DFT results

Task: estimate the DFT (PBEsol) result for NbNiSi3 (Cmmm) (-0.8% uniaxial strain along [001]).
Answer: atomic volume 14 A^3/atom

Q: What does r²SCAN+rVV10 give for HfMo3Se2Te6 (P3m1) (+1.2% uniaxial strain along [0001])?
A: The unit cell dimension a is 3.566 Å, the unit-cell parameter c is 28.13 Å, the crystal density is 7.449 g cm⁻³, the mean nearest-neighbour distance is 2.699 Å, the shortest bond length from Te to its first coordination sphere is 2.727 Å and the longest Te bond length in the first coordination shell is 2.873 Å.

Q: What does DFT (PBEsol) give for Ca$_{2}$ZrSnS$_{6}$ (P2$_{1}$/c) (+1.6% biaxial strain in the (001) plane)?
A: The CBM effective mass is 0.45 m0.

Q: What does r2SCAN meta-GGA give for Zr$_{2}$Co$_{2}$Li (Immm) (-1% uniaxial strain along [010])?
A: The longest Zr bond length in the first coordination shell is 3.096 Å and the mean transverse normal strain is 0.350 %.

Task: estimate the HSE06 hybrid DFT result for La2TaNbO8 (C2) (remark: doubtful).
Answer: CBM effective mass 1.14 m0

Task: estimate the PET-OMat-S (machine-learned potential) result for SrCaNI (P6$_{3}$mc).
Answer: atomic volume 25 A^3/atom

Q: What does r2SCAN meta-GGA give for HfZrRh$_{4}$ (F-43m)?
A: The formation enthalpy is -0.6 eV atom⁻¹.

Q: What does r2SCAN meta-GGA give for Lu$_{6}$PdIn$_{2}$ (P-62m)?
A: The formation enthalpy is -0.5 eV atom⁻¹.

Q: What does MACE-MPA-0+D3(BJ) (machine-learned potential) give for SrNiH$_{6}$ (R-3m)?
A: The formation enthalpy is -0.3 eV atom⁻¹.

Task: estimate the r2SCAN meta-GGA result for Mg$_{4}$RhCu$_{2}$Ag (R-3m).
Answer: crystal density 5.743 g cm⁻³, mean nearest-neighbour distance 2.668 Å, unit cell dimension a 4.440 Å, unit-cell parameter c 22.10 Å and ⟨d$_{NN}$⟩ (Cu site, 14-fold coordination) 2.915 Å

Task: estimate the PET-OMat-S (machine-learned potential) result for Rh$_{3}$Ga (I4/mmm).
Answer: formation enthalpy -0.3 eV atom⁻¹

Q: What does DFT (PBEsol) give for CuNi2AuIn2 (Cmmm) (+3% uniaxial strain along [001])?
A: The D(E) averaged from about 0.2 eV below to about 0.2 eV above E$_{F}$ is 0.607 states/eV per atom, the ΔE vs. the undeformed cell is 7.271 meV atom⁻¹ and the stress along the uniaxial loading direction (positive for tension) is 4.707 GPa.

When IrSbS (Pca21) is measured, the volume is 18.23 Å³/atom (diffraction).
Q: What does PET-MAD-S 1.6 (machine-learned potential) give for IrSbS (P2$_{1}$/c)?
A: The atomic volume is 19 A^3/atom.

Task: estimate the DFT (PBEsol) result for Nb$_{3}$Cr$_{2}$Mo$_{4}$ (P-3m1) (remark: doubtful).
Answer: D(E) averaged from about 0.2 eV below to about 0.2 eV above E$_{F}$ 0.623 states/eV per atom

Task: estimate the BEEF-vdW result for beta-MnO2 (P42/mnm).
Answer: magnetization M 0.0 μB per atom

Task: estimate the DFT (PBEsol) result for PbHg$_{3}$Te$_{4}$ (P-43m).
Answer: bulk modulus B 37 GPa